Simulation summary

According to DFT (r2SCAN), CaTcH8 in I4mm has a highest vibration at Γ, without the longitudinal shift of 1935 cm⁻¹, a lowest optical vibration of 79 cm⁻¹ and a frequency of H in step with its own copies of 1210 cm⁻¹.

At the DFT (r2SCAN) level, vuagnatite (AlCaHO5Si) shows a static permittivity of 8.7.

According to hybrid DFT (HSE06), tetragonal Cl4HgRb2 in P4/mmm, No. 123 has a theoretical least direct gap of 3.01 eV.

At the r2SCAN+rVV10 level, SrCa2Sb2 in P-3m1 shows a density of 3.80 g/cm³, an energy above competing phases of -13 meV/atom and a cohesive energy of 3.64 eV/atom.

According to the Bethe-Salpeter equation (on r2SCAN's bands), orthorhombic K2ZnCl4 (KZC) in Pnma, No. 62 has a total oscillator strength of the first bright exciton of 1.66 per nm³, a height of the lowest singlet exciton above the lowest triplet of 384.6 meV, a best-polarised oscillator strength of the first bright exciton of 5.0 per nm³, a binding energy of the lowest singlet exciton by the Bethe-Salpeter equation of 1.057 eV, a height of the first bright exciton above the lowest singlet of 0.000 meV and a separation of the lowest singlet from the first that isn't dark of 0.000 meV.

At the r2SCAN, of the electrons alone, at long wavelengths level, monoclinic Al2B2KNaO7 in C2, No. 5 shows a refractive index of 1.526 and a birefringence of 0.072.

At the DFT (r2SCAN) level, cubic Ba2InO6Sb in Fm-3m, No. 225 shows a volume of 14.2 Å³/atom.

At the a learned potential, at 300 K with vibrations, on a structure that the potential relaxed and DFT didn't level, trigonal BaCu2S2 in P-3m1, No. 164 shows a volume at 300 K with vibrations by a learned potential of 20.49 Å³ per atom. When BaCu2S2 (Pnma) is measured, the volume is 19.67 Å³/atom (diffraction).

According to r2SCAN+rVV10, PdNb2Se6 in C2/m has a density of 6.36 g/cm³, an energy above competing phases of -4 meV/atom, a cohesive energy of 4.61 eV/atom and a states at Fermi level of 0.17 per eV per atom.

According to hybrid DFT (HSE06), orthorhombic GaSbO4 (gallium antimonate) in Cmmm, No. 65 has a volume of 10.8 Å³/atom.

According to DFT (r2SCAN), Mn5Si3-type Si3Y5 has a root-mean-square Fermi velocity of 2.28 10⁵ m/s.

According to r2SCAN+rVV10, Ca3Au5P4 in R-3m has a theoretical band gap of 0.00 eV.

At the r2SCAN+rVV10 level, SnICl in Pnma shows a static permittivity of 39.1.

According to r2SCAN+rVV10, monoclinic Cl12HgY4 in C2/m, No. 12 has an energy of formation of -2.52 eV/atom.

At the DFT (r2SCAN) level, tetragonal H4HfMg in P4/mmm, No. 123 shows a theoretical band gap of 0.00 eV.

According to hybrid DFT (HSE06), HBO2 in P212121 has a theoretical band gap of 8.96 eV.

According to DFT (r2SCAN), tetragonal Si3Y in I4/mmm, No. 139 has a density of 4.07 g/cm³, an energy above competing phases of 161 meV/atom, a cohesive energy of 4.85 eV/atom and a states at Fermi level of 0.34 per eV per atom.

At the DFT (r2SCAN) level, AcBO3 in R3m shows a density of 7.16 g/cm³ and a cohesive energy of 6.95 eV/atom.

According to r2SCAN+rVV10, elpasolite CLLC has a highest vibration at Γ, without the longitudinal shift of 284 cm⁻¹, a strongest Raman line between 120 and 400 cm⁻¹ of 124 cm⁻¹, a scattering efficiency of the strongest Raman line between 120 and 400 cm⁻¹ of 134.1 10⁻⁹ per cm and steradian, a scattering efficiency of all the Raman lines between 120 and 400 cm⁻¹, longitudinal ones aside of 190.8 10⁻⁹ per cm and steradian and a share of the strongest Raman line between 120 and 400 cm⁻¹ in the spectrum's area of 70 %.

According to DFT (PBEsol), LiMg4In in Cmmm has a phonon-limited resistivity at 300 K along the best direction of 7.94 μΩ cm, a ratio of the highest to the lowest resistivity by direction of 1.06, a phonon-limited resistivity at 77 K by Ziman's formula of 1.33 μΩ cm, a rise of the phonon-limited resistivity with temperature at 300 K of 0.36 % per K, a Drude lifetime of the electrons at 300 K of 13.7 fs and a plasma energy in PBEsol of 6.63 eV.

At the an optimally tuned hybrid (PBE-based) level, 3R-copper indium oxide shows a tuned share of exact exchange at short range of 26.6 % and a spread of the Wannier function that it's tuned on of 1.09 Å².

At the DFT (r2SCAN) level, orthorhombic P2RuS2 in Cmce, No. 64 shows a net moment of 0.00 μB/atom.

At the DFT (r2SCAN) level, trigonal CdLaLiSb2 in P3m1, No. 156 shows a net moment of 0.00 μB/atom.

At the r2SCAN+rVV10 level, tetragonal BaLi2S2 in I4/mmm, No. 139 shows a theoretical Kane energy of the transition across the least direct gap of 0.00 eV.